DFT results

1. MnTe2 (Pnnm, orthorhombic): r²SCAN mean atomic volume 28.5 Å3/atom [expt.: MnTe2 (Pa-3): volume = 27.89 Å³/atom (diffraction)]
2. Ti2Nb2SiC3 (P63/mmc), neutral Si vacancy: r²SCAN change in total supercell magnetisation on introducing a vacancy 0.00 μB
3. YCu4Al (Cmmm, orthorhombic), (201) slab: r²SCAN surface formation energy 1.64 J/m^2
4. Cd2SiAs4 (Pnma, orthorhombic): r²SCAN bulk elastic modulus 52 GPa
5. Ca2MoO4 (Pbca, orthorhombic): r2SCAN+U mean atomic volume 13.2 Å3/atom
6. AgZn3GaS5 (P1, triclinic), (011) slab: r²SCAN surface formation energy 0.38 J/m^2
7. Sn5Se4 (P21/c, monoclinic), compare: mixture: PBEsol V0 (PBEsol) 27.63 Å3/atom, energy of formation ΔEf (GGA-PBEsol) -0.295 eV atom⁻¹
8. V4SiC2 (Cmcm, orthorhombic): r²SCAN bulk elastic modulus 242 GPa
9. SiSe2 (I-42d, tetragonal), (110) slab: band alignment in G0W0 (on r2SCAN's bands) ionization energy (G0W0) 7.71 eV, EA (G0W0, most stable surface) 3.81 eV
10. Nb5GaSi2 (I4/mcm, tetragonal): r²SCAN total magnetic moment per atom 0.00 μB/atom
11. BiInTe (Pnma, orthorhombic): the study of doping limits (r2SCAN+rVV10, against HSE06's band edges) n-type dopability limit below the conduction-band minimum (CBM) -0.22 eV, E_pin(p-type) − E_VBM -0.16 eV
12. BaCaTe2 (R-3m): derived from HSE06, and from the study of doping limits (r2SCAN+rVV10, against HSE06's band edges) doping-limit window width 3.87 eV